First-principles data

CoCsS$_2$ (space group No. 71), chlorine replacing sulfur (Cl$_{S}$) (site 1 of 2), on 1 of 16 sublattice sites by DFT (r2SCAN) -> lattice parameter along the a axis 5.358 Å, unit cell dimension b 7.271 Å, unit-cell parameter c 12.15 Å, average distance from the impurity site to the 2 nearest atoms 2.359 Å, relative change in volume per atom 0.437 %
HfNi2Si2 (space group I4/mmm), Ag substituting for Hf, 1 in 5 by DFT (r2SCAN) -> lattice parameter along the a axis 3.744 Å, unit-cell parameter c 9.596 Å, average distance from the impurity site to the 16 nearest atoms 2.971 Å, relative change in volume per atom 0.806 %
Pt$_2$IrBa$_6$ (space group No. 148), cobalt replacing iridium (Co$_{Ir}$), on 1 of 4 sublattice sites by DFT (r2SCAN) -> lattice parameter along the a axis 7.857 Å, unit-cell parameter c 22.34 Å, average distance from the impurity site to the 6 nearest atoms 3.074 Å, relative change in volume per atom -0.438 %
AlIn$_5$P$_6$ (space group No. 5), tellurium replacing phosphorus (Te$_{P}$) (site 3 of 3), on 1 of 18 sublattice sites by DFT (r2SCAN) -> lattice parameter along the a axis 13.10 Å, unit cell dimension b 5.883 Å, unit-cell parameter c 8.344 Å, average distance from the impurity site to the 4 nearest atoms 2.840 Å, relative change in volume per atom 2.491 %
BaLa3Te4 (space group Cmmm) by DFT-PBEsol -> lattice parameter along the a axis 9.238 Å, unit cell dimension b 13.00 Å, unit-cell parameter c 4.575 Å, theoretical density 6.432 g/cm3, mean nearest-neighbour (NN) spacing 3.214 Å, mean interatomic distance between tellurium and its 6 nearest neighbouring atoms 3.252 Å
C40 CrSi2 (space group P6222), Zn substituting for Si, 1 in 18 by DFT (r2SCAN) -> lattice parameter along the a axis 4.400 Å, unit-cell parameter c 6.288 Å, average distance from the impurity site to the 10 nearest atoms 2.523 Å, relative change in volume per atom 1.032 %
cubic perovskite cesium cadmium fluoride (space group No. 221) by DFT (r2SCAN) -> lattice parameter along the a axis 4.487 Å; vs measured: a = 4.467 Å (cubic perovskite, 300 K, synchrotron powder x-ray diffraction)
ZrPtSi (space group P63mc), Ni substituting for Pt, 1 in 12 by DFT (r2SCAN) -> lattice parameter along the a axis 4.205 Å, unit-cell parameter c 6.679 Å, average distance from the impurity site to the 7 nearest atoms 2.550 Å, relative change in volume per atom -0.881 %
La3NiAlS7 (space group P63), P substituting for S (site 3 of 3), 1 in 28 by DFT (r2SCAN) (remark: not the ground state) -> lattice parameter along the a axis 10.12 Å, unit-cell parameter c 6.172 Å, mean distance between the dopant and the closest atom 2.376 Å, relative change in volume per atom -0.203 %
ilmenite-type ZnSnO3 (space group R-3), V substituting for Zn, 25% V by DFT (r2SCAN) -> lattice parameter along the a axis 5.311 Å, unit-cell parameter c 14.10 Å, average distance from the impurity site to the 6 nearest atoms 2.138 Å, relative change in volume per atom 0.750 %
In$_2$PdHf$_6$ (space group No. 189) by DFT (r2SCAN) -> lattice parameter along the a axis 8.096 Å, unit-cell parameter c 3.382 Å
theta-Al2O3 (space group C2/m), H substituting for O (site 1 of 3), 4.17% H by hybrid DFT (HSE06) -> lattice parameter along the a axis 11.81 Å, unit cell dimension b 2.904 Å, unit-cell parameter c 5.672 Å, average distance from the impurity site to the 3 nearest atoms 1.901 Å, relative change in volume per atom 0.817 %
Ba2Ti3Se8 (space group C2/m) by DFT (r2SCAN) -> lattice parameter along the a axis 15.44 Å, unit cell dimension b 7.575 Å, unit-cell parameter c 6.647 Å, theoretical density 4.701 g/cm3, mean nearest-neighbour (NN) spacing 2.636 Å, ∠(a, c) of the conventional cell 107.4 degrees
Ir$_3$Si (space group No. 140), magnesium replacing iridium (Mg$_{Ir}$) (13-fold site), on 1 of 24 sublattice sites by DFT (r2SCAN) -> lattice parameter along the a axis 5.258 Å, unit-cell parameter c 8.006 Å, average distance from the impurity site to the 13 nearest atoms 2.741 Å, relative change in volume per atom 0.293 %
W$_2$Nb$_2$S$_5$Se$_3$ (space group No. 1), tellurium replacing selenium (Te$_{Se}$) (site 3 of 3), on 1 of 6 sublattice sites by r²SCAN+rVV10 -> lattice parameter along the a axis 3.317 Å, unit cell dimension b 5.747 Å, unit-cell parameter c 13.06 Å, average distance from the impurity site to the 3 nearest atoms 2.716 Å, relative change in volume per atom 1.516 %
Mg$_3$CaBa$_2$ (space group No. 123) by DFT (r2SCAN) -> lattice parameter along the a axis 4.248 Å, unit-cell parameter c 12.69 Å
SnPd$_6$Sb$_2$ (space group No. 189) by DFT (r2SCAN) -> lattice parameter along the a axis 7.471 Å, unit-cell parameter c 3.198 Å
Zn$_3$S$_2$Te (space group No. 156), antimony replacing tellurium (Sb$_{Te}$), on 1 of 4 sublattice sites by DFT (r2SCAN) -> lattice parameter along the a axis 3.952 Å, unit-cell parameter c 9.885 Å, average distance from the impurity site to the 4 nearest atoms 2.549 Å, relative change in volume per atom -0.633 %
La$_2$S$_2$Po (space group No. 164), antimony replacing polonium (Sb$_{Po}$), on 1 of 6 sublattice sites by DFT (r2SCAN) -> lattice parameter along the a axis 4.751 Å, unit-cell parameter c 7.999 Å, average distance from the impurity site to the 6 nearest atoms 3.480 Å, relative change in volume per atom -0.124 %
Cr$_4$V$_3$ (space group No. 160) by DFT (r2SCAN) -> lattice parameter along the a axis 4.066 Å, unit-cell parameter c 17.64 Å
rock-salt CrN (space group Fm-3m), In substituting for Cr, 1 in 16 by DFT-PBEsol (remark: not the ground state) -> lattice parameter along the a axis 4.105 Å, average distance from the impurity site to the 6 nearest atoms 2.160 Å, relative change in volume per atom 4.286 %
CrFe4Rh (space group F-43m), Au substituting for Rh, 1 in 4 by DFT-PBEsol (remark: doubtful) -> lattice parameter along the a axis 6.540 Å, average distance from the impurity site to the 16 nearest atoms 2.765 Å, relative change in volume per atom 1.444 %
Al$_5$Co$_4$Nb (space group No. 123) by DFT (r2SCAN) -> lattice parameter along the a axis 2.830 Å, unit-cell parameter c 15.36 Å
WTa$_6$Zr (space group No. 200) by DFT (r2SCAN) -> lattice parameter along the a axis 5.301 Å, theoretical density 15.17 g/cm3, mean nearest-neighbour (NN) spacing 2.696 Å, mean interatomic distance between zirconium and its 12 nearest neighbouring atoms 2.973 Å
Ga$_2$Y$_4$O (space group No. 139) by DFT (r2SCAN) -> lattice parameter along the a axis 4.533 Å, unit-cell parameter c 15.72 Å
CsPbBr3 (space group Cmcm), Cl substituting for Br (4-fold site), 1 in 18 by DFT (r2SCAN) -> lattice parameter along the a axis 4.509 Å, unit cell dimension b 14.96 Å, unit-cell parameter c 11.48 Å, average distance from the impurity site to the 2 nearest atoms 2.919 Å, relative change in volume per atom -0.508 %
MoGeSi (space group No. 129) by DFT (r2SCAN) -> lattice parameter along the a axis 3.421 Å, unit-cell parameter c 7.686 Å, theoretical density 7.261 g/cm3, mean nearest-neighbour (NN) spacing 2.549 Å, shortest interatomic distance d$_{min}$ 2.419 Å
rhombohedral graphite (carbon), substitutional phosphorus dopant (P$_{C}$), on 1 of 50 sublattice sites by r²SCAN+rVV10 -> lattice parameter along the a axis 2.471 Å, unit-cell parameter c 10.30 Å
triclinic silver dimolybdate, mercury replacing silver (Hg$_{Ag}$) (5-fold site), on 1 of 8 sublattice sites by DFT (r2SCAN) -> lattice parameter along the a axis 6.024 Å, unit cell dimension b 7.383 Å, unit-cell parameter c 7.711 Å, relative change in volume per atom 1.344 %
PtTe (space group R-3m) by r²SCAN+D3(BJ) -> lattice parameter along the a axis 3.963 Å, unit-cell parameter c 20.10 Å; vs measured: a = 3.953, c = 19.794 Å (single crystal, 200 K, single-crystal X-ray diffraction)
Ta$_2$Hf$_2$S$_3$Se$_5$ (space group No. 6) by r²SCAN+D3(BJ) -> lattice parameter along the a axis 6.124 Å, unit cell dimension b 3.559 Å, unit-cell parameter c 12.35 Å, theoretical density 7.463 g/cm3, mean nearest-neighbour (NN) spacing 2.549 Å, ∠(a, c) of the conventional cell 90.13 degrees
ferroelectric RbH2PO4 (space group Fdd2) by DFT (r2SCAN) -> lattice parameter along the a axis 10.73 Å, unit cell dimension b 10.89 Å, unit-cell parameter c 7.284 Å; vs measured: a = 10.672, b = 10.8, c = 7.242 Å (diffraction, on the paper's own axes)